Simulation summary

Cl6 Cs2 Th1 (Fm-3m) / HSEsol / enthalpy of formation: -2.34 eV atom⁻¹; vs experimental value: Cl6 Cs2 Th1 (P-3m1): formation enthalpy = -508.7 kcal/mol (298 K, solution calorimetry)
K2GdCuMo2O10 (P-1), compare: mixture / PBEsol against the same mixture / PBEsol decomposition energy ΔE_decomp (compound minus competing-phase mixture): 32 meV/atom
Al1 K2 Nb1 O5 (P-6m2) / DFT (PBEsol) / magnetic moment per atom: 0.00 Bohr magnetons per atom
Co1 Cr1 I4 (Pc) / r2SCAN+U+rVV10 / enthalpy of formation: -0.41 eV atom⁻¹
ReRuSiP (P21) / r2SCAN meta-GGA / enthalpy of formation: -0.42 eV atom⁻¹
chalcopyrite silver gallium disulfide (I-42d) / r2SCANh / V/N: 21.5 Å³/atom; vs experimental value: volume = 21.30 Å³/atom (diffraction)
Ba1 I6 K1 La1 (P-31c) / HSE06 hybrid DFT / calculated smallest direct band-gap energy Eg,dir: 4.40 eV
Cr5 Cs12 F7 O16 (R3) / r2SCAN+U / calculated smallest direct band-gap energy Eg,dir: 2.71 eV
I3 Kr1 Mo1 (P-31m) / r2SCAN+rVV10 / V/N: 42.5 Å³/atom
K2CaSc2S5 (R3m) / r2SCAN+rVV10 / calculated density: 2.66 g cm⁻³ / energy relative to competing phases: 63 meV/atom / cohesive energy: 4.87 eV atom⁻¹
Cr1 Li2 Mn1 O4 (C2/c) / PBE+U / calculated density: 4.13 g cm⁻³
Fe2 Hf1 Si2 (I4/mmm) / r2SCAN meta-GGA / enthalpy of formation: -0.50 eV atom⁻¹